First-principles data

compound & symmetry & case & functional & remark & result & experimental value \\
\hline
Na6InAuS4 & R-3 & - & PET-OMat-S (machine-learned potential) & - & compression modulus 21 GPa & - \\
ordered Sb2S1.5Te1.5 & C2/m & - & MACE-MPA-0+D3(BJ) (machine-learned potential) & - & atomic volume 28.6 Å³/atom & - \\
ordered Si0.5Ge1.5N2O & P1 & [010] axis strained uniaxially by +1.6% & MACE-MPA-0+D3(BJ) (machine-learned potential) & - & strain energy 1.529 meV atom⁻¹; applied uniaxial stress (σ > 0 for tension) 2.261 GPa & - \\
ordered Cd0.5Hg0.5Se & P3m1 & -1% equibiaxial strain in (0001) & GGA-PBE & - & atomic volume 30.0 Å³/atom & - \\
In2AlNAs2 & Imm2 & +3.6% shear strain between [001] and [010] & r²SCAN & - & mean nearest-neighbour (NN) spacing 2.325 Å; minimum first-shell coordination distance d_min of In 2.294 Å; distance from In to its farthest first-shell neighbor 2.592 Å & - \\
ordered In0.625Ga0.375Te & P3m1 & - & MACE-MPA-0+D3(BJ) (machine-learned potential) & without LO-TO splitting & highest-frequency Γ mode without LO–TO splitting 232 cm-1 & - \\
rock salt ScAs & Fm-3m & +2% biaxial (001) strain at constant perpendicular cell length & GGA-PBE & - & lowest zone-centre optic mode frequency (negative when imaginary) 204.7 cm-1 & - \\
Mo2N & I4_1/amd & - & SevenNet-l3i5 (machine-learned potential) & - & enthalpy of formation -0.30 eV atom⁻¹ & formation enthalpy -81.89 kJ/mol (powder, 298 K, combustion calorimetry) \\
spinel Zr3N4 & - & - & HSE06@PBE & - & computed minimum direct band gap 1.949 eV & Zr3N4 (cubic (c-Zr3N4), I-43d): band gap 1.6 eV \\
CuTlAl & Fmmm & - & GGA-PBE & - & D(E) averaged from about 0.2 eV below to about 0.2 eV above EF 0.411 states/eV per atom & - \\
Fe7Ru & P-6m2 & at a pressure of 4 GPa & r²SCAN & doubtful & lattice constant a 4.936 Å; length of lattice vector c 3.886 Å; density 9.963 g/cm3; mean nearest-neighbour (NN) spacing 2.395 Å; minimum first-shell coordination distance d_min of Fe 2.374 Å; distance from Fe to its farthest first-shell neighbor 2.563 Å & - \\
GeInSbTe4 & - & two-dimensional (2D) nanosheet & GGA-PBE & doubtful & ionization potential (IP) 5.26 eV & - \\
Cr3Co3Bi2 & P-6m2 & - & MACE-MPA-0 (machine-learned potential) & - & atomic volume 15.2 Å³/atom & - \\
KLaTi2O6 & P4/mmm & input structure: Amm2 (No. 38) & GGA-PBEsol & - & lowest zone-centre optic mode frequency (negative when imaginary) 39.62 cm-1; direction-averaged optical dielectric constant 6.465; n∞ (orientational average) 2.543; Δn (ne − no) 0.006 & - \\
sinoite (Si2N2O) & - & -3% equibiaxial strain in (001) & GGA-PBE & - & atomic volume 11.4 Å³/atom & unstrained Si2N2O (Cmc21): volume 11.76 Å³/atom (diffraction) \\
MnVAs2Br2 & Pm & - & SevenNet-0 (machine-learned potential) & doubtful: it relaxed to a cell whose proportions differ from the given one's by over 8% & atomic volume 20.5 Å³/atom & - \\
ordered In0.5Ga0.5S0.5Se0.5 & - & two-dimensional (2D) nanosheet, biaxial in-plane strain ε = -1% & GGA-PBEsol & doubtful & ionization potential (IP) 5.62 eV & - \\
C14 YOs2 & P63/mmc & -4.5% biaxial strain in the (0001) plane & r²SCAN & - & strain perpendicular to the (0001) plane 4.526 % & - \\
Rb2PtS2 & Immm & -1.2% uniaxial strain along [100] & r²SCAN & doubtful & harmonic mean of the directional hole effective masses 1.466 mₑ & - \\
Ga5Al2PAs6 & R3m & - & GGA-PBEsol & - & enthalpy of formation -0.36 eV atom⁻¹ & - \\
Cd2WMoO8 & P2 & +2.4% uniaxial strain along [001], other dimensions held & HSE & - & computed minimum direct band gap 3.900 eV & - \\
AgZn2InSe4 & I-42m & - & GGA-PBE & - & density 5.328 g/cm3; mean nearest-neighbour (NN) spacing 2.537 Å; lattice constant a 5.928 Å; length of lattice vector c 11.87 Å; average distance from the Ag site to its 4 nearest neighbors 2.642 Å & - \\
cubic perovskite CsMgF3 & - & - & SCAN & - & enthalpy of formation -3.49 eV atom⁻¹ & - \\
Fe3RhN & Pm-3m & - & GGA-PBEsol & doubtful & compression modulus 202 GPa & - \\
ordered NaPbCl1.5I1.5 & P-4m2 & at a pressure of 0.5 GPa & LDA & - & CBM effective mass 0.35 mₑ & - \\
ZrVO4 & Pnna & - & r²SCAN & - & computed band gap on the k-point mesh, which may exceed the true gap (0 if below 0.1 eV) 0.38 eV & - \\
ordered HfSnS3.5Te0.5 & Cm & at a pressure of 6 GPa & HSE & - & computed Eg 0.53 eV & - \\
LiAgCl2 & P4/mmm & - & GGA-PBEsol & - & lowest zone-centre optic mode frequency (negative when imaginary) 50.88 cm-1 & - \\
ordered Ta0.5Nb0.5NiAl2 & Cm & +0.75% equibiaxial strain in (001) & GGA-PBEsol & - & lattice constant a 8.994 Å; lattice parameter b 3.793 Å; length of lattice vector c 7.505 Å; density 7.152 g/cm3; mean nearest-neighbour (NN) spacing 2.644 Å; minimum first-shell coordination distance d_min of Ni 2.603 Å & - \\
TlAlF4 & P4/mmm & +1.5% uniaxial strain along [001] & RPBE & - & strain energy 0.642 meV atom⁻¹; applied uniaxial stress (σ > 0 for tension) 0.900 GPa & - \\
HfWN & Cm & strained +1.12% in shear between [100] and [001] & PET-MAD-S 1.6 (machine-learned potential) & - & strain energy 0.660 meV atom⁻¹; shearing stress 1.453 GPa & - \\
YCd4PO4 & P4/mmm & +1.6% equibiaxial strain in (001) & CHGNet 0.3.0 (machine-learned potential) & - & atomic volume 17.1 Å³/atom & - \\